DFT results

When TiTaGaC (space group P-3m1) is calculated with SCAN (remark: doubtful: it includes the strain energy of another functional's geometry), the formation energy is -0.73 eV per atom.
We ran r2SCAN0 on InAl$_3$P$_3$As (space group No. 25) and found that its calculated smallest direct gap is 3.116 eV.
We ran GGA-PBEsol on LuMgTi4Co6 (space group I4/mmm) and found that its formation energy is -0.36 eV per atom.
We ran HSE on Ta2O5 (space group Pbam) and found that its calculated band gap is 4.56 eV. As measured, Ta2O5 (phase not stated) has a band gap of 4.0 eV (approximate).
When Cs$_4$InF$_5$ (space group No. 79) is calculated with GGA-PBEsol, the volume is 25.0 Å³ per atom.
We ran HSE06+D3(BJ) on ordered CdBr$_{0.75}$Cl$_{1.25}$ (space group No. 6) and found that its bulk modulus is 23 GPa.
When HfTaCu (space group P4/nmm) is calculated with GGA-PBEsol, the volume is 16.8 Å³ per atom.
We ran r²SCAN on SrPt$_2$Cd$_3$ (space group No. 191) (remark: without LO-TO splitting) and found that its highest zone-center phonon frequency is 199 cm⁻¹.
We ran GGA-PBEsol on GaAl$_5$As$_5$Sb (space group No. 156) and found that its elastic constant C33 is 133.4 GPa, its elastic constant C44 is 32.89 GPa, its Poisson's ratio (Hill average) is 0.267, its Vickers hardness (empirical estimate) is 5.599 GPa, its longitudinal speed of sound in a polycrystal is 5.348 km/s and its transverse speed of sound in a polycrystal is 3.016 km/s.
We ran MEAM (force field) on AlN (space group F-43m) (+1% biaxial strain in the (001) plane) and found that its energy relative to the unstrained cell is 1.132 meV/atom and its mean in-plane stress, positive in tension is 1.686 GPa.
We ran PET-MAD-S 1.6 (machine-learned potential) on Ga$_3$AlNSb$_3$ (space group No. 6) and found that its elastic Debye temperature is 272.3 K.
When VP2 (space group C2/m) is calculated with r²SCAN (remark: without LO-TO splitting), the highest zone-center phonon frequency is 447 cm⁻¹.
We ran r²SCAN on iron orthotantalate (FeTaO$_4$) (space group No. 22) and found that its density is 6.769 g/cm³, its mean distance to the nearest neighbour is 1.976 Å, its lattice constant a is 5.453 Å, its lattice constant b is 5.454 Å, its lattice constant c is 9.924 Å and its mean distance from the Ta site to its 6 nearest neighbours is 1.972 Å.
When AgCuHgGeSe$_4$ (space group No. 82) (+0.5% (100) biaxial strain) is calculated with HSE, the calculated band gap is 0.41 eV.
When NbRhZn (space group I4mm) is calculated with PET-OMat-S (machine-learned potential), the lowest optical phonon at the zone centre (negative if imaginary) is 164.7 cm⁻¹.
When InGa$_3$PSbAs$_2$ (space group No. 25) is calculated with HISS, the hole mass (harmonic mean over directions) is 0.159 m_e and the energy of mixing from InGa3PAs3 and InGa3PSb3 in the Pmm2 structure is 3.786 meV/atom.
We ran HSE06+D3(BJ) on Sb2Te3 (space group C2/m) and found that its calculated band gap is 0.46 eV. As measured, Sb2Te3 (layered quintuple-layer structure, R-3m) has a band gap of 0.2 eV (scanning tunneling spectroscopy).
When Hg$_2$AuCu (space group No. 123) is calculated with HSE, the volume is 18.2 Å³ per atom.
When ordered MgS$_{0.75}$Te$_{0.25}$ (space group No. 160) is calculated with PET-OMAD-S (machine-learned potential), the lowest optical phonon at the zone centre (negative if imaginary) is 37.93 cm⁻¹.
When alpha′-Ag$_3$In (space group No. 221) (-0.5% axial strain in the [111] direction) is calculated with r²SCAN (remark: doubtful: the k-mesh, or the interpolation on it, may be too coarse), the volume is 18.4 Å³ per atom. In the lab, unstrained Ag3In (Pm-3m) shows a volume of 17.79 Å³/atom (diffraction).
We ran HSE on SrPd$_2$In (space group No. 194) (+0.5% axial strain in the [11$\bar{2}$0] direction) and found that its lowest optical phonon at the zone centre (negative if imaginary) is 35.51 cm⁻¹.
We ran GGA-PBEsol on GaAlNAs (space group No. 156) (at 6 GPa) and found that its resistivity from phonons at 300 K (in the basal plane) is 34.29 μΩ cm, its resistivity from phonons at 300 K (along c) is 45.00 μΩ cm, its electron-phonon coupling constant λ is 0.305 and its electrons' mean free path at 300 K is 14.15 nm.
We ran HSE on Ti6Nb4CoPd (space group I4/mmm) and found that its volume is 16.3 Å³ per atom.
When AgCd2InS4 (space group I-42m) is calculated with DFT-LDA, the calculated band gap is 0.51 eV.
We ran HSE on BaSn3O4 (space group P-62c) and found that its lattice constant a is 7.711 Å, its lattice constant c is 6.072 Å, its density is 5.921 g/cm³ and its mean distance to the nearest neighbour is 2.171 Å.
When Ca$_2$ZnTe$_3$ (space group No. 164) is calculated with HSE, the calculated smallest direct gap is 2.059 eV and the hole mass (harmonic mean over directions) is 0.332 m_e.
We ran rev-vdW-DF2 on HfZrTiSeS$_5$ (space group No. 8) (remark: doubtful) and found that its mean electron effective mass is 0.73 electron masses.
We ran rVV10 on Sn$_2$TiS$_3$Se$_3$ (space group No. 156) and found that its formation energy is -0.65 eV per atom.
We ran GGA-PBEsol on Al$_4$P$_2$AsSb (space group No. 160) (at 8 GPa) (remark: without LO-TO splitting) and found that its highest zone-center phonon frequency is 471 cm⁻¹.
When IrNiGeSi (space group No. 26) is calculated with SevenNet-0 (machine-learned potential) (remark: doubtful: it relaxed to a cell whose proportions differ from the given one's by over 8%), the volume is 13.8 Å³ per atom.
We ran SevenNet-0 (machine-learned potential) on KLiPdF6 (space group P312) (remark: without LO-TO splitting) and found that its highest zone-center phonon frequency is 584 cm⁻¹.
When WHfMo2S8 (space group P-6m2) (on the lattice of WTiMo2S8) is calculated with r2SCAN+D3(BJ) (remark: without LO-TO splitting), the highest zone-center phonon frequency is 467 cm⁻¹.